DFT results

According to PBEsol, Ga3N2As (No. 156) (biaxially strained by -1% in the (0001) plane) has a volume of 14.5 Å³/atom.

According to PBEsol, B2 MgAg has a volume of 17.7 Å³/atom. In experiments on MgAg (Pm-3m), the volume is 18.16 Å³/atom (diffraction).

At the r2SCAN level, B1 AgCl (uniaxial strain ∥ [001]: +3%, transverse dimensions constant) shows a mean distance to the nearest neighbour of 2.773 Å, a shortest distance from Cl to its first shell of neighbours of 2.773 Å and a longest distance from Cl to its first shell of neighbours of 2.856 Å.

At the revTPSS level, Ti2NbN3 (P-3m1) (-0.5% biaxial strain in the (0001) plane) shows a calculated band gap of 0.00 eV.

According to LDA, Ta3Nb3C2As4 (P-3m1) (remark: doubtful: it includes the strain energy of another functional's geometry) has a formation energy of -0.32 eV/atom.

At the CHGNet 0.3.0 (machine-learned potential) level, PtNiGeSi (No. 31) (uniaxial strain ∥ [001]: +1.6%, transverse dimensions constant) shows an energy relative to the unstrained cell of 1.780 meV/atom and a uniaxial stress, positive in tension of 2.305 GPa.

At the r2SCAN level, PtCuAl3 (No. 156) (biaxially strained by +2% in the (0001) plane) shows a volume of 15.9 Å³/atom.

At the PBE level, NbSiC2 (No. 186) (fixed TiSiC2 cell) shows a density of states within about 0.2 eV of the Fermi level of 0.371 states/eV per atom.

At the PET-OMAD-S (machine-learned potential) level, SnC7 (No. 215) shows a shear modulus (Hill average) of 190.6 GPa, a Young's modulus (Hill average) of 464.4 GPa, an elastic constant C11 of 458.1 GPa, an elastic constant C12 of 182.6 GPa, an elastic constant C44 of 237.0 GPa and a Poisson's ratio (Hill average) of 0.218.

According to PBE, WSiC2 (No. 186) (biaxially strained by -3% in the (0001) plane) has a density of states within about 0.2 eV of the Fermi level of 0.456 states/eV per atom, an energy relative to the unstrained cell of 35.01 meV/atom and a mean in-plane stress, positive in tension of -16.23 GPa.

According to PBE, LiAu2CuSe2 (No. 187) has a volume of 17.4 Å³/atom.

At the PET-OMAD-S (machine-learned potential) level, TaNbO5 (No. 107) shows a volume of 18.8 Å³/atom.

At the PET-OMAD-S (machine-learned potential) level, Zr3P2S3 (No. 189) (uniaxial [0001] strain of -0.5%) shows a volume of 19.1 Å³/atom.

At the MS2 level, a free-standing 2D crystal of GaSe shows a formation energy of -0.58 eV/atom.

At the MACE-MPA-0 (machine-learned potential) level, Sc2Ti2Se7 (No. 12) (remark: without LO-TO splitting) shows a highest zone-center phonon of 255 cm-1.

According to PBEsol, Si6Ge5C (Cm) has a calculated band gap of 0.00 eV.